Calculated properties

rhombohedral RuFeBa3O8 (R3m) by DFT-PBEsol -> magnetic moment 0.37 μB/atom
cubic FeBaO3, -1.2% strain applied along the [001] axis by TPSS -> magnetic moment 0.71 μB/atom; vs experimental value: unstrained FeBaO3 (cubic perovskite, Pm-3m): saturation moment per atom = 0.7 μB (powder, in a saturating field, magnetisation)